| crystal | space group | case | functional | remark | result | measured |
|---|---|---|---|---|---|---|
| CuNi2O4 | Fd-3m | - | DFT (r2SCAN) | - | average volume per atom 9.5 Å³ per atom | - |
| RhScSr3O6 | R-3c | CB electrons | HSE06+SOC | - | Seebeck coefficient S at T = 900 K and doping concentration 1e+18 cm⁻³ -863 μV K⁻¹; Seebeck coefficient S at T = 900 K and doping concentration 1e+19 cm⁻³ -665 μV K⁻¹; Seebeck coefficient S at T = 900 K and doping concentration 1e+20 cm⁻³ -466 μV K⁻¹; Seebeck coefficient S at T = 900 K and doping concentration 1e+21 cm⁻³ -268 μV K⁻¹ | - |
| Zn2Ba3As4 | C2/m | - | HSE06+SOC | - | σ_3/τ (undoped, 300 K) 0.45 ×10¹⁸ per Ω m s; σ_3/τ (undoped, 600 K) 0.46 ×10¹⁸ per Ω m s; σ_3/τ (undoped, 900 K) 0.51 ×10¹⁸ per Ω m s | - |
| Te2SeO7 | Pmn21 | - | r²SCAN+rVV10 | - | specific heat capacity at constant volume c_V (T = 298 K) 0.419 J/(g K) | - |
| LiN3·H2O | P6_3/mcm | CB electrons | HSE06+SOC | - | (S²σ/τ)_max at T = 300 K 8.0 ×10¹⁰ W/(m K² s); (S²σ/τ)_max at T = 600 K 20 ×10¹⁰ W/(m K² s); (S²σ/τ)_max at T = 900 K 26 ×10¹⁰ W/(m K² s) | - |
| calcite-type InBO3 | R-3c | - | DFT (r2SCAN) | - | optical permittivity ε_opt 3.42; ε_ionic 6.02; index of refraction (n) 1.85; n_max − n_min 0.109; reflectance in the transparent region below the gap 0.089; electronic contribution to the polarizability 5.60 Å³ per formula unit | refractive index = 1.7717 (at 643.8 nm, along c, minimum-deviation prism) |
| V5S6 | P-31c | - | DFT (r2SCAN) | - | average phonon frequency of the V atoms 207 1/cm; average phonon frequency of the S atoms 280 1/cm | - |
| Sc2Rb3Cl9 | R-3c | - | r²SCAN+rVV10 | - | distance to the convex hull 0.0 meV/atom; atomization energy per atom 4.12 eV atom⁻¹; density 2.90 g/cm³ | - |
| ScYO2S | P4mm | - | DFT (r2SCAN) | signs depend on the cell's orientation | lattice-mediated part of the Pockels coefficient r33 -1.89 pm/V; lattice-mediated part of the Pockels coefficient r51 2.82 pm/V; lattice-mediated part of the Pockels coefficient r13 1.50 pm/V | - |
| Nb3Ru4Cu | I4/mmm | - | DFT (r2SCAN) | - | relative increase in electrical resistivity with temperature at 300 K 0.37 % per K; electrical resistivity at 77 K 4.2 uOhm cm; ρ_wire (8 nm, 300 K, best of three axes) 69 uOhm cm; 300 K current-weighted mean free path of conduction electrons 20 nm; transport relaxation time τ_tr (Drude model, 300 K) 21 fs; electronic part of the thermal conductivity at 300 K derived from the electrical resistivity via the W–F law 24 W/mK | - |
| AuSr2P | P2_1/m | - | r²SCAN+SOC | The undoped crystal's own electrons and holes change the coefficient by 10 μV/K or more up to 10¹⁹ per cm³ at 900 K, and the second set's often at heavier doping and lower temperature too. Those values hang on the gap, and on giving electrons and holes the same relaxation time. r2SCAN usually makes a gap too narrow. HSE06 gives these bands a gap of 1.18 eV | intrinsic electrical conductivity divided by the relaxation time at 600 K 0.00080 ×10¹⁸ per Ω m s; intrinsic electrical conductivity divided by the relaxation time at 900 K 0.035 ×10¹⁸ per Ω m s | - |
| ordered Cd0.5Zn0.5Se | P3m1 | - | r²SCAN and r²SCAN+rVV10 | - | highest infrared-active longitudinal optical mode frequency 240 1/cm | - |